chalcopyrite Ga2AsP in I-42d by HSE06+D3 → calculated minimum vertical gap between the valence and conduction bands 2.07 eV, calculated fundamental gap including spin–orbit effects 1.98 eV, density 4.89 g cm⁻³, energy above the convex hull of competing phases 5 meV per atom; vs measured: Ga2AsP (alloy, F-43m): band gap = 2.0 eV (300 K); GaP0.5As0.5 (alloy, F-43m): smallest direct gap = 2.04 eV (polycrystal, 1e+17 carriers per cm³, 300 K, electroreflectance)